Computed values

Q: What does GGA-PBEsol give for the (0001) surface of ScInO3 (R-3) (19.1 Å film)?
A: The electron affinity χ is 3.33 eV.

Task: estimate the GGA-PBEsol result for the (110) surface of orthorhombic tridymite (SiO2) (C2221) (13.0 Å film).
Answer: electron affinity χ 4.74 eV
Experiment gives SiO2 (amorphous) an electron affinity of 0.9 eV (298 K).

Task: estimate the HSE06@PBE result for a (110) film of BaCl2 (about 10 Å thick, with Pb for the outermost Ba).
Answer: electron affinity χ 2.99 eV

Task: estimate the rev-vdW-DF2 result for the (11-20) surface plane of Sn2SiGe3 (P3m1) (8.4-Å-thick slab passivated with hydrogen).
Answer: electron affinity χ 3.72 eV

Task: estimate the GGA-PBEsol result for the (10-11) surface of GaAlO3 (R-3) (16.1 Å film).
Answer: electron affinity χ 4.36 eV

Q: What does GGA-PBE give for a sheet of Ge3AsP2 (remark: doubtful)?
A: The electron affinity χ is 3.98 eV.

Q: What does DFT-LDA give for the (110) surface plane of fluorite SrF2 (Fm-3m) (6.0 Å thick film)?
A: The electron affinity χ is 1.11 eV.

Q: What does PBE0@PBE give for a 2D sheet of Bi2Te2S (R-3m) (layer count 2)?
A: The electron affinity χ is 4.19 eV.

Task: estimate the WC result for the (0001) surface of beta-Si3N4 (P63/m) (7.3 Å film).
Answer: electron affinity χ 3.94 eV
Measurements on Si3N4 (amorphous) find an electron affinity of 2 eV.

Task: estimate the HSE06@PBE result for the (010) surface plane of Nb2O5 (Pmmn) (6.4 Å thick film).
Answer: electron affinity χ 3.25 eV
In the lab, Nb2O5 (phase not stated) shows an electron affinity of 4.33 eV.

Q: What does GGA-PBEsol give for the (001) surface plane of niningerite (MgS) (12.9 Å thick film)?
A: The electron affinity χ is 2.80 eV.

Task: estimate the PBE+D3 result for the (001) surface plane of cristobalite-type GeO2 (P41212) (7.2 Å thick film).
Answer: electron affinity χ 5.85 eV

Q: What does r²SCAN+D3(BJ) give for a 2D sheet of Sn2SSe3 (Pc) (number of layers: 1) (remark: doubtful)?
A: The electron affinity χ is 5.14 eV.

Task: estimate the r²SCAN result for the (0001) surface plane of GaInO3 (R-3) (4.7 Å thick film).
Answer: electron affinity χ 3.58 eV

Q: What does r²SCAN give for the (11-20) surface plane of CdZnO2 (P3m1) (5.1 Å thick film)?
A: The electron affinity χ is 4.47 eV.

Task: estimate the r²SCAN+D4 result for a 2D sheet of InSe (R3m) (layer count 3).
Answer: electron affinity χ 4.52 eV
In experiments on InSe (layered, R3m), the electron affinity is 4.45 eV (few layers).